HSE run on Mg3CuAl3Ge2 (P31m, #157), neutral magnesium self-interstitial, 27-atom supercell, referenced to the pure elements (remark: doubtful: it includes the strain energy of another functional's geometry) finished: defect formation enthalpy ΔHf = 2.77 eV
r²SCAN run on ZrGe2O6, thin film exposing the (10-11) face, about 12 Å thick, orientation given in the ordered crystal's axes, with selenium in place of the outermost oxygen finished: electron affinity χ = 3.71 eV
HSE run on Pt8In2P (Cmmm, #65), indium-site germanium, substituted fraction x = 1/6 (remark: doubtful: it includes the strain energy of another functional's geometry) finished: ΔE_sub = 0.67 eV
HSE run on BaSr2MoN4 (Pmn2_1, #31) finished: theoretical max. energy gap near EF = 3.184 eV, theoretical highest occupied to lowest unoccupied eigenvalue gap = 3.184 eV
DFT-LDA run on V3Rh2Pt (110) surface (P4/mmm, #123), film thickness 7.6 Å (remark: doubtful: it includes the strain energy of another functional's geometry) finished: surface formation energy = 3.09 J/m²
r²SCAN run on Sr2CaI6, iodine-site sulfur (next to 2 Ca and 1 Sr) in a sheet, substituted fraction x = 1/18 finished: net spin magnetization integrated over the cell = 1 μB, maximum spin magnetic moment on a single atom = 0.608 μB
r²SCAN run on MgY2Te4 (001) surface (C2/m, #12), film thickness 13.1 Å finished: ionization potential = 4.80 eV
HSE run on Ba4La3YTe8 (R-3m, #166), barium-site strontium (site 1 of 2), substituted fraction x = 1/8 finished: ΔE_sub = 0.44 eV
GGA-PBEsol run on Ba4SnGeO8 (Pm, #6) finished: harmonic mean of the directional hole effective masses = 1.087 m_e, ΔH_mix relative to Ba2GeO4 (Ama2) and Ba2SnO4 (Ama2) = 5.261 meV atom⁻¹
HSE run on NbRh (Pmma), (001) surface, 14.4 Å film finished: density of states within about 0.2 eV of the Fermi energy = 0.750 states/eV per atom
HSE run on MgCdZnSe3 (P3m1, #156), neutral zinc vacancy, 54-atom simulation cell finished: theoretical max. energy gap near EF = 1.766 eV, maximum spin magnetic moment on a single atom = 0.267 μB
BEEF-vdW run on TiMoGe4 (Pmn2_1, #31) finished: density of states within about 0.4 eV of the Fermi energy = 0.580 states/eV per atom
r²SCAN+D3(BJ) run on In2Al2Se3Te (Pm, #6) finished: density ρ = 4.699 g/cm³, nearest-neighbor distance averaged over all atoms = 2.510 Å, unit-cell edge length a = 6.826 Å, b = 3.923 Å, lattice parameter c = 8.847 Å, β (conventional cell) = 104.9 deg
GGA-PBEsol run on BaPdGe2 (11-20) surface (R-3m, #166), film thickness 4.3 Å (remark: doubtful) finished: density of states within about 0.2 eV of the Fermi energy = 0.536 states/eV per atom
HSE run on LiUN2 (001) surface (I4_1/amd, #141), film thickness 8.3 Å (remark: doubtful) finished: theoretical bandgap energy = 1.86 eV
DFT-LDA run on hexagonal lanthanum oxide, oxygen-site bromine (4-fold site), substituted fraction x = 1/27 (remark: doubtful: it includes the strain energy of another functional's geometry) finished: ΔE_sub = 6.37 eV
r²SCAN run on Si9C (I-4, #82) finished: unit-cell edge length a = 8.215 Å, lattice parameter c = 5.220 Å
optB88-vdW run on ordered Sn0.1Si0.4Ge0.5 (R3m, #160) finished: density of states within about 0.4 eV of the Fermi energy = 0.057 states/eV per atom
GGA-PBEsol run on PdIn4 (001) surface (P4/nbm, #125), film thickness 5.8 Å finished: nearest-neighbor distance averaged over all atoms = 2.777 Å, extent of the slab's atomic coordinates along the surface normal = 3.027 Å, shortest interatomic distance = 2.777 Å
r²SCAN run on B2Al3N5 (Imm2) finished: G_VRH = 171.7 GPa, Hill-averaged Young's modulus = 421.9 GPa, Poisson's ratio νH in the Hill approximation = 0.229, empirically estimated Vickers hardness = 25.92 GPa, aggregate compressional wave velocity VP = 12.03 km s⁻¹, polycrystalline transverse sound velocity = 7.136 km s⁻¹
r²SCAN run on WO2 (tungsten dioxide) (Pbcn, #60) finished: E_f = -2.05 eV/atom; vs experiment: WO2 (P21/c): formation enthalpy = -589.6 kJ/mol (298 K, Kubaschewski thermochemical tables)
GGA-PBEsol run on Na2LiAu3 (P6_3/mmc, #194) finished: density of states within about 0.4 eV of the Fermi energy = 0.251 states/eV per atom
PET-OMat-S (machine-learned potential) run on Co7RhZn4B4 (P1, #1) finished: V/N = 10.4 Å^3/atom
GGA-PBEsol run on Zr4Ti3N7 (P-1, #2), neutral zirconium vacancy (site 1 of 2), 28-atom simulation cell finished: density of states within about 0.4 eV of the Fermi energy = 0.317 states/eV per atom
GGA-PBEsol run on Fe5Co3PtNi (110) surface (P4mm, #99), film thickness 3.8 Å finished: workfunction = 4.91 eV
r²SCAN run on Ba2CaF6 (Immm), Cs substituting for Ba, 1 in 8 finished: ΔE_sub = 7.33 eV
PBEsol+DMFT run on VAu6Cu (Pmmm) finished: largest lasting magnetic moment of any d shell in the paramagnetic regime = 3.266 μB, largest instantaneous d-electron local moment = 3.435 μB
MN15-L run on CdFeC2O6 (R-3, #148), carbon-site boron, substituted fraction x = 1/8 finished: net spin magnetization integrated over the cell = 13 μB, maximum spin magnetic moment on a single atom = 3.967 μB
r²SCAN run on SrAlVO5 (C2/c, #15), neutral oxygen vacancy (4-fold site), 32-atom supercell, referenced to the pure elements finished: defect formation enthalpy ΔHf = 5.58 eV
HSE06+D3(BJ) run on SeO2 (selenium dioxide) (Pmc2_1, #26), selenium-site bismuth (site 2 of 2), substituted fraction x = 1/8 finished: theoretical highest occupied to lowest unoccupied eigenvalue gap = 2.196 eV, net spin magnetization integrated over the cell = 1 μB, maximum spin magnetic moment on a single atom = 0.683 μB
TPSS run on TiNbN2 (P2/m, #10) finished: density of states within about 0.4 eV of the Fermi energy = 0.436 states/eV per atom
SevenNet-l3i5 (machine-learned potential) run on Rh2CoAl (Fm-3m, #225) (remark: without LO-TO splitting) finished: top zone-centre optical mode = 280 cm-1